[r2SCAN] Ti2CN in I41/amd, no spin: calculated band gap Eg = 0.00 eV
[r2SCAN+rVV10] γ-platinum dibismuthide: volumetric mass density = 13.05 g/cm^3, formation energy with respect to competing phases = 51 meV/atom, E_coh = 3.96 eV per atom, N(EF) = 0.303 per eV per atom; vs observed: PtBi2 (pyrite, Pa-3): density 13.526 g/cm³ (298 K)
[r2SCAN+U+rVV10] orthorhombic MnCuRb2Cl6 in #63: total magnetic moment per atom = 0.40 μB per atom
[r2SCAN] cubic In6HgGd in #225: formation energy from the elements = -0.22 eV per atom
[r2SCAN+rVV10] monoclinic Mn3AgRbSe4 in #3: total magnetic moment per atom = 0.56 μB per atom
[r2SCAN+D4] monoclinic C2S2Cl4 in #14: total magnetic moment per atom = 0.00 μB per atom
[r2SCAN+rVV10] monoclinic InLu3Se6 in #11: volumetric mass density = 7.63 g/cm^3, formation energy with respect to competing phases = 41 meV/atom, E_coh = 4.96 eV per atom
[the learned potential PET-OMATPES, at its own relaxed structure and not DFT's] orthorhombic CoS4 in #59: volume of the structure optimised with an ML potential alone = 19.35 Å3/atom, ΔEf (MLIP-only relaxation) = -0.235 eV per atom, energy above hull after MLIP-only relaxation = 38 meV/atom
[GW (G₀W₀@r2SCAN)] fergusonite lutetium niobate in #15: calculated band gap Eg = 5.72 eV
[r2SCAN] monoclinic Li3AlF6 (lithium hexafluoroaluminate) in #14: volumetric mass density = 2.96 g/cm^3, formation energy with respect to competing phases = 19 meV/atom, E_coh = 4.82 eV per atom
[r2SCAN] orthorhombic Fe2RbF6 in #74: V/N = 15.6 Å3/atom; vs observed: Fe2RbF6 (Pnma): volume 14.78 Å³/atom (296 K, diffraction)
[r2SCAN] monoclinic SnFeMn3Sb3 in #15: formation energy from the elements = -0.09 eV per atom
[PBEsol+DMFT at 600 K, paramagnetic] monoclinic MnLiKO2 in #12: largest unscreened (instantaneous) local moment along one axis within DMFT = 4.79 μ_B, largest long-time local moment (z component, paramagnetic DMFT) = 4.8 μ_B, Eg (DMFT, paramagnetic) = 3.2 eV
[r2SCAN+rVV10] RbAlGe2O6 in C2: total magnetic moment per atom = 0.00 μB per atom
[r2SCAN+rVV10] Tl2CdSiS4 in I-42m: V/N = 24.1 Å3/atom
[r2SCAN] orthorhombic BaSi6 in #63: formation energy from the elements = -0.09 eV per atom